{"formula": "trisodium thioantimonite (Na3SbS3)", "sg": "R3c, No. 161", "xc": "DFT-PBEsol", "V/N [Å³/atom]": 22.4}
{"formula": "cristobalite-type boron arsenate", "case": "-0.75% biaxial strain in the (110) plane", "xc": "DFT-PBEsol", "strain component in the direction normal to (110) [%]": 0.478}
{"formula": "WTaN2", "sg": "Pmm2, No. 25", "case": "-0.75% biaxial strain in the (001) plane", "xc": "MACE-MPA-0 (machine-learned potential)", "strain energy per atom [meV per atom]": 2.597, "average of the two in-plane principal stresses (tension taken as positive) [GPa]": -5.432}
{"formula": "orthorhombic lithium copper vanadate", "xc": "DFT-PBEsol", "remark": "doubtful: the gap is so narrow that the bands may be crossed or inverted", "calculated bandgap energy [eV]": 0.14, "lab value": "optical gap 2.15 eV (single crystal, along b, ellipsometry on cooling)"}
{"formula": "SnTiS4", "case": "free-standing 2D crystal", "xc": "DFT-PBE", "CBM depth below vacuum [eV]": 6.26}
{"formula": "Mg2ZnO3", "sg": "P-3m1", "case": "+2% biaxial strain in the (0001) plane", "xc": "revTPSS", "strain energy per atom [meV per atom]": 6.923, "average of the two in-plane principal stresses (tension taken as positive) [GPa]": 6.791}
{"formula": "MnFe2Ni9", "sg": "Cmmm", "xc": "LAK", "D(E) averaged from about 0.4 eV below to about 0.4 eV above E_F [states/eV per atom]": 0.413, "electron spin polarization in an energy window around E_F [%]": -37.57, "highest spin moment of any atom [Bohr magnetons]": 3.625}
{"formula": "Co8NbTaTi2", "sg": "R3m, No. 160", "case": "+4.5% uniaxial strain along [11-20], other dimensions held", "xc": "MACE-MPA-0 (machine-learned potential)", "strain energy per atom [meV per atom]": 22.70, "axial stress under uniaxial loading (tensile positive) [GPa]": 12.27}
{"formula": "Sn2HfPb3O9", "sg": "Cmmm, No. 65", "xc": "DFT (r2SCAN)", "calculated bandgap energy [eV]": 3.16}
{"formula": "CoMgO2", "sg": "Pmn21, No. 31", "xc": "DFT-PBE", "remark": "doubtful: the gap is so narrow that the bands may be inverted", "directional harmonic mean hole mass ⟨1/m_h*⟩⁻¹ [m_0]": 2.936}
{"formula": "rock-salt InN", "sg": "Fm-3m", "case": "on the lattice of HfN", "xc": "MACE-MPA-0 (machine-learned potential)", "longitudinal sound velocity v_l (polycrystalline) [km/s]": 7.269, "polycrystalline transverse sound velocity [km/s]": 3.838, "Debye temperature derived from elastic moduli [K]": 563.6, "lab value": "unstrained InN (P63mc): Debye temperature 660 K (298 K)"}
{"formula": "Fe2Zr3Si3", "sg": "Cmcm, No. 63", "xc": "DFT-PBE", "lattice parameter a [Å]": 3.852, "b-axis length [Å]": 10.06, "length of lattice vector c [Å]": 12.98}
{"formula": "TiTa", "sg": "Cmmm", "case": "+1.5% uniaxial strain along [100]", "xc": "DFT-PBEsol", "calculated bandgap energy [eV]": 0.00}
{"formula": "AlBN2", "sg": "P3m1, No. 156", "case": "-3% biaxial strain in the (0001) plane", "xc": "DFT-PBE", "calculated bandgap energy [eV]": 3.70}
{"formula": "Sn2SeTe3", "sg": "P3m1", "xc": "rVV10", "E_form [eV/atom]": -0.05}
{"formula": "SnInK", "sg": "F-43m, No. 216", "xc": "DFT-PBEsol", "bulk modulus K [GPa]": 26}
{"formula": "SnNi2Tb6", "sg": "Immm, No. 71", "xc": "DFT-PBE", "E_form [eV/atom]": -0.40}
{"formula": "SnGeO3", "sg": "C2/m", "case": "+1.5% biaxial strain in the (001) plane, other dimensions held", "xc": "r2SCAN+D3(BJ)", "CBM effective mass [m_0]": 0.37}
{"formula": "AlNbO4", "sg": "Pmma", "xc": "MACE-MPA-0 (machine-learned potential)", "E_form [eV/atom]": -2.79}
{"formula": "ErVO4", "sg": "I-4m2", "xc": "DFT (r2SCAN)", "D(E) averaged from about 0.2 eV below to about 0.2 eV above E_F [states/eV per atom]": 0.861, "electron spin polarization in an energy window around E_F [%]": -95.62, "highest spin moment of any atom [Bohr magnetons]": 2.978}
{"formula": "Mo2Hf4CN5", "sg": "P-3m1, No. 164", "xc": "DFT-PBEsol", "V/N [Å³/atom]": 10.9}
{"formula": "lanthanum monoarsenide (LaAs)", "sg": "Fm-3m, No. 225", "case": "on the lattice of LaSb", "xc": "PBE+D4", "bulk modulus K [GPa]": 34}
{"formula": "CuNiFeCr", "sg": "P4mm, No. 99", "xc": "DFT (r2SCAN)", "magnetization M [Bohr magnetons per atom]": 1.01}
{"formula": "zinc-blende SiGe", "sg": "F-43m, No. 216", "xc": "DFT-PBE", "calculated lowest direct band-gap energy E_dir [eV]": 1.306}